First-principles data

When NbAs in I4_1md, #109 is calculated with LAK, the volume is 18.3 Å³/atom. When it is measured, the volume is 17.39 Å³/atom (diffraction).
When WReS2Se2 in P3m1, #156 is calculated with optB88-vdW, the formation energy is -0.53 eV/atom.
We ran DFT (PBEsol) on NbIrSi in Pnma, #62 and found that its density of states within about 0.4 eV of the Fermi level is 0.392 states/eV per atom.
We ran PBE+D3(BJ) on In3GaSe3S in P3m1, #156 ((0001) plane strained biaxially by -1.5%) and found that its mean electron effective mass is 0.11 m_e.
We ran DFT (PBE) on Ga4Al2N5P in P3m1, #156 ((0001) plane strained biaxially by +1.2%) and found that its lattice constant a is 3.322 Å, its lattice constant c is 16.16 Å, its density is 4.665 g/cm³, its mean distance to the nearest neighbour is 1.982 Å, its shortest distance from P to its first shell of neighbours is 2.229 Å and its longest distance from P to its first shell of neighbours is 2.392 Å.
We ran PET-MAD-S 1.6+D3(BJ) (machine-learned potential) on Se in P3_121, #152 ((0001) plane strained biaxially by -1%) (remark: doubtful: it relaxed to a cell whose proportions differ from the given one's by over 8%) and found that its energy relative to the unstrained cell is 0.299 meV/atom and its mean in-plane stress, positive in tension is -0.182 GPa.
We ran DFT (PBE) on a free-standing 2D crystal of Ge2SSe and found that its calculated band gap is 1.05 eV.
When YAl2GaO6 in R3, #146 is calculated with r2SCAN meta-GGA, the formation energy is -3.12 eV/atom.
When Sr2PtTeO6 in I4/m is calculated with SCAN (remark: doubtful: it includes the strain energy of another functional's geometry), the formation energy is -1.90 eV/atom.
We ran PET-OMAD-S (machine-learned potential) on Ga3In2Sb5 in R3m, #160 (remark: without LO-TO splitting) and found that its highest zone-center phonon frequency is 209 cm-1.
We ran DFT (PBEsol) on SnSiO4 in Cmmm, #65 ((010) plane strained biaxially by -1.5%) and found that its static dielectric constant is 12.7.
We ran SevenNet-l3i5 (machine-learned potential) on PbMgSeTe in R3m, #160 and found that its volume is 28.4 Å³/atom.
We ran GFN1-xTB (tight binding) on osbornite (TiN) (+3% strain applied along the [001] axis) (remark: without LO-TO splitting) and found that its highest zone-center phonon frequency is 303 cm-1.
When CsSnIBr2 in P4/mmm (-2% uniaxial strain along [110]) is calculated with B3LYP, the calculated smallest direct gap is 1.456 eV. Experiment gives unstrained CsSnIBr2 (alloy, Pm-3m) a band gap of 1.65 eV (optical absorption onset).
When HfVO4 in R-3m, #166 is calculated with DFT (PBEsol), the volume is 9.6 Å³/atom.
We ran DFT (PBEsol) on Hf2ZrV in Imm2, #44 ((001) plane strained biaxially by +0.5%) and found that its calculated band gap is 0.00 eV.
When a sheet of MnPTe3 is calculated with DFT-LDA, the work function is 4.57 eV.
When a sheet of Bi5SbS9 (+2% biaxial strain in its plane) is calculated with HSE03, the calculated band gap is 1.12 eV.
We ran SCAN on La3Ni2 in R-3 (remark: doubtful: it includes the strain energy of another functional's geometry) and found that its formation energy is -0.24 eV/atom.
When bcc Fe (+2.25% strain applied along the [110] axis) is calculated with DFT (PBEsol), the volume is 11.1 Å³/atom. Experiment gives unstrained Fe (Im-3m) a volume of 11.84 Å³/atom (diffraction).
We ran DFT-LDA on Pb4C3Ge in P3m1, #156 and found that its volume is 19.7 Å³/atom.
We ran PET-OMat-S (machine-learned potential) on LaMnAg2 in P4/mmm and found that its formation energy is 0.05 eV/atom.
We ran DFT (PBE) on beta-MoGe2 in I4/mmm, #139 ((001) plane strained biaxially by +1%) and found that its lattice constant a is 3.367 Å, its lattice constant c is 8.247 Å, its density is 8.567 g/cm³, its mean distance to the nearest neighbour is 2.691 Å, its shortest distance from Mo to its first shell of neighbours is 2.730 Å and its longest distance from Mo to its first shell of neighbours is 2.788 Å. In the lab, unstrained MoGe2 (β, I4/mmm) shows a = 3.313, c = 8.195 Å (X-ray diffraction). In the lab, unstrained MoGe2 (β, MoSi2 type, I4/mmm) shows a density of 8.91 g/cm³ (calculated from X-ray cell).
We ran DFT (PBEsol) on AlNbC2 in P6_3mc, #186 (in the GaNbC2 lattice) and found that its mean electron effective mass is 0.35 m_e.
We ran PBE+D3(BJ) on MgHgI4 in P-4m2, #115 and found that its hole mass (harmonic mean over directions) is 0.803 m_e.
We ran DFT (PBEsol) on CaMg9Co2 in P6/mmm, #191 (-1.6% strain applied along the [1-100] axis) and found that its volume is 22.0 Å³/atom.
We ran PBE+D3(BJ) on MgZnSi2O6 in R3, #146 and found that its mean electron effective mass is 0.39 m_e.
When Al4SbAs3 in P-43m, #215 is calculated with DFT (PBEsol), the lowest optical phonon at the zone centre (negative if imaginary) is 78.13 cm⁻¹ and the birefringence (extraordinary less ordinary index) is 0.000.
We ran rSCAN on a free-standing 2D crystal of SnGe3Se4 (biaxially strained in plane by -1.6%) (remark: doubtful: it relaxed to a cell whose proportions differ from the given one's by over 8%) and found that its mean electron effective mass is 0.40 m_e.
We ran PET-MAD-S 1.6+D3(BJ) (machine-learned potential) on cinnabar (HgS) in P3221 and found that its elastic constant C44 is 18.20 GPa and its Poisson's ratio (Hill average) is 0.282. When it is measured, the C44 is 21.4 GPa (cinnabar, single crystal).
When NiSb2 in Pnnm, #58 ((010) plane strained biaxially by -0.8%) is calculated with DFT (PBEsol) (remark: without LO-TO splitting), the highest zone-center phonon frequency is 248 cm-1.
We ran rev-vdW-DF2 on InB2N3 in P6_3/mcm, #193 and found that its lowest optical phonon at the zone centre (negative if imaginary) is -28.30 cm⁻¹.